Sr2CeF8 [I-42m] was studied in r²SCAN, where its net magnetization equals 0.00 Bohr magnetons per atom.
BaIn$_2$S$_6$Si [P1] was studied in r2SCAN+rVV10, where its crystal density equals 3.91 g cm⁻³, its formation energy ΔE$_{cp}$ relative to the most competing phases equals 10 meV/atom and its atomization energy per atom equals 4.25 eV atom⁻¹.
Within r2SCAN+U, MnTa2O6 [Pbcn] is found to have a calculated E$_g$ (direct) of 3.20 eV.
Li2SnN2 [P-3m1] was studied in HSE, where its volume per atom equals 9.9 A^3/atom.
Within RPBE against the same mixture, Li$_2$Pd$_2$Sn [R3m] (compare: mixture) is found to have an E$_{RPBE}$(compound) − E$_{RPBE}$(competing-phase mixture) of 15 meV/atom.
Within PBE0, BaHfF$_6$ (barium hexafluorohafnate) [Cmme] is found to have a calculated E$_g$ (direct) of 10.27 eV, a calculated band gap including spin-orbit coupling of 10.17 eV, a crystal density of 5.93 g cm⁻³ and a formation energy ΔE$_{cp}$ relative to the most competing phases of -4 meV/atom.
Co$_2$Ga$_3$Ni$_4$Ta$_3$ [I4/mmm] was studied in r²SCAN, where its volume per atom equals 13.0 A^3/atom.
SrZnBi2 [I4/mmm] was studied in r²SCAN, where its shear modulus μ equals 21 GPa and its Young modulus equals 53 GPa.
O$_{26}$Sr$_{12}$ [P$\bar{1}$] was studied in r²SCAN, where its volume per atom equals 14.7 A^3/atom.
Within r²SCAN, Bi$_2$GdIO$_4$ [P4/mmm] is found to have a net magnetization of 0.00 Bohr magnetons per atom.
LiMn$_2$P$_2$ [I4/mmm] was studied in r²SCAN, where its net magnetization equals 0.00 Bohr magnetons per atom.
BaBiCu [P6$_3$/mmc] was studied in HSE, where its calculated bandgap energy equals 0.25 eV.
In experiments on Fe3Al (Fm-3m), the saturation magnetisation is 1.1 T (293 K). In experiments on Fe3Al (ordered bcc, Fm-3m), the ordered moment is 2.14 μB (for Fe, Fe site with eight Fe neighbours). Within r²SCAN, Fe$_3$Al (triiron aluminide) [P6$_3$/mmc] is found to have a maximum magnetic moment on an individual atom of 2.60 Bohr magnetons, a μ$_{0M}$ of 1.75 T, a Fermi-level spin polarization magnitude of 23 % and a magnetic energy difference ΔE = E$_{other}$ − E$_{FM}$ (lowest-energy other order) of 55 meV per magnetic atom.
AgBrF$_5$ [P4/m] was studied in r2SCAN+rVV10, where its E$_{form}$ equals -1.05 eV atom⁻¹.
AsO$_4$Sb [C2/c] was studied in r2SCAN+D4, where its crystal density equals 5.84 g cm⁻³.
AlGaOs [Fdd2] was studied in GGA-PBE, where its net magnetization equals 0.00 Bohr magnetons per atom.
Cs$_3$As$_2$Br$_9$ (cesium arsenic bromide) [P$\bar{3}$m1] was studied in r2SCAN+rVV10, where its E$_{form}$ equals -1.24 eV atom⁻¹.
Within r2SCAN+D4, C$_3$H$_2$N$_2$Cl$_{12}$ [C2] is found to have a crystal density of 1.93 g cm⁻³ and a formation energy ΔE$_{cp}$ relative to the most competing phases of 126 meV/atom.
As$_2$In$_2$Sr [P6$_3$/mmc] was studied in r2SCAN+rVV10, where its volume per atom equals 28.1 A^3/atom.
Within r²SCAN, BrLiMo$_3$Se$_3$ [P$\bar{1}$] (without spin polarization) is found to have an E$_{form}$ of -0.80 eV atom⁻¹.
In experiments on CuO (Cc), the volume is 10.16 Å³/atom (diffraction). CuO [C2/c] was studied in r²SCAN, where its volume per atom equals 9.7 A^3/atom.
Measurements on ScPt3 (Pm-3m) find a volume of 15.45 Å³/atom (diffraction). ScPt3 [P63/mmc] was studied in GGA-PBE, where its volume per atom equals 16.1 A^3/atom.
Within r²SCAN, O$_6$PtSr$_3$Zn [R$\bar{3}$c] is found to have an E$_{form}$ of -2.25 eV atom⁻¹.
Within G0W0 from r2SCAN, before the exciton, rutile titanium dioxide is found to have a calculated G0W0 band gap without excitonic effects of 3.38 eV.